DFT results

## GaAl3O6 [R-3], -1.5% uniaxial strain along [0001]
PBE0@PBE results
computed band gap: 7.40 eV
experimental value: GaAl3O6 (alloy, R-3c): band gap = 7.88 eV (film, XPS energy-loss onset)

## CaO [Fm-3m], on the lattice of SrO
DFT-LDA results
computed band gap: 3.02 eV
experimental value: unstrained CaO (rocksalt, Fm-3m): band gap = 6.9 eV

## WTaS4 [P-3m1]
GGA-PBE results
computed band gap: 0.00 eV

## Na2ZnBr4 [Pnma], -2.25% biaxial strain in the (001) plane, other dimensions held
GLLB-SC results
computed band gap: 6.58 eV

## Ta3Mo3Ga2C4 [P3m1]
GGA-PBE results
computed band gap: 0.00 eV

## AlNbAs2Br2, 2D sheet
HSE06@PBE results
computed band gap: 1.09 eV

## In2AlN3 [P3m1], +2% biaxial strain in the (0001) plane
HSE06@PBE results
computed band gap: 1.23 eV

## Li2AgBr3 [C2/m]
GGA-PBEsol results
computed band gap: 2.40 eV

## Al2AsN [Cm]
revTPSS results
computed band gap: 1.46 eV

## LaH3 [Fm-3m]
GGA-PBEsol results
computed band gap: 0.00 eV
experimental value: optical gap = 1.87 eV

## In2GaAlO6 [R3], +3% uniaxial strain along [11-20]
GW (G0W0@PBE) results
computed band gap: 3.51 eV

## MgZn3O4 [Cc]
DFT-LDA results
computed band gap: 1.32 eV
experimental value: MgZn3O4 (alloy, P63mc): band gap = 3.83 eV (film, optical absorption)